2H-Se2W, (0001) plane strained biaxially by -0.5% by GFN1-xTB (tight binding) → hole mass (harmonic mean over directions) 0.806 m_e, energy relative to the unstrained cell 0.594 meV/atom, mean in-plane stress, positive in tension -1.028 GPa [expt.: Se2W (1H monolayer, P63/mmc): hole mass = 0.4 m_e (monolayer, doped, scanning SET compressibility)]
Au4GaPb (space group R3) by PET-OMat-S (machine-learned potential) → formation energy 0.0 eV per atom